DFT results

## AgRb4H5 (space group R-3m)
vdW-DF2 results
calculated band gap: 1.1 eV

## Si13C (space group Imm2), pressure: 5 GPa
MEAM (force field) results
volume: 18 Å³ per atom

## Mo2TaB2 (space group P4/mbm), biaxial ε_∥ = +1.6%, (001) plane
GGA-PBEsol results
volume: 12 Å³ per atom

## Zr2WHfC4 (space group R-3m)
GGA-PBEsol results
calculated band gap: 0.0 eV

## Al4B3As7 (space group Imm2)
HSE results
calculated band gap: 1.4 eV

## V2CrSi6 (space group C222), +3% biaxial strain in the (100) plane, other dimensions held
r²SCAN results
calculated band gap: 0.0 eV

## PtPd2Yb (space group P4/mmm), biaxial ε_∥ = -1.6%, (001) plane
LDA+SOC results
volume: 16 Å³ per atom

## C10HgMn2O10 (space group P-1)
r2SCAN+rVV10 results
volume: 15 Å³ per atom
measured: volume 16.19 Å³/atom (diffraction)

## Al3Co4Ni2 (space group P-3m1), same cell size and shape as Ti2Co4Al3
HSEsol results
calculated band gap: 0.0 eV

## Mo5W4Nb (space group P4/mmm), +2% axial strain along [001] at fixed cross-section
PET-MAD-S 1.6 (machine-learned potential) results
energy relative to the unstrained cell: 6.633 meV/atom
uniaxial stress, positive in tension: 6.684 GPa

## Pt3Co4Nb2 (space group P-3m1)
LDA results
magnetic moment: 0.2 μB per atom

## Ta3Ba4NaO12 (space group Im-3m), under +4.5% shear between [110] and [001]
HSEsol+SOC results
remark: doubtful: the result may have an error that comes from the set-up or the analysis
hole mass (harmonic mean over directions): 0.904 m_e

## NbAuAl (space group P63/mmc)
HSE results
lowest optical phonon at the zone centre (negative if imaginary): 66.32 cm⁻¹

## IrTiGe (space group P-62m)
HSE results
formation energy: -0.9 eV per atom

## VBr3 (space group C2/m), opposite spins on successive (100) layers
r2SCAN+D3(BJ) results
remark: doubtful: the cells may differ in a second way, such as a distortion that only some of them made, so their differences needn't come from the stated change
energy relative to the ferromagnetic start: -7.31 meV per V atom

## FeMgO2 (space group P4/mmm)
TM results
magnetic moment: 1.0 μB per atom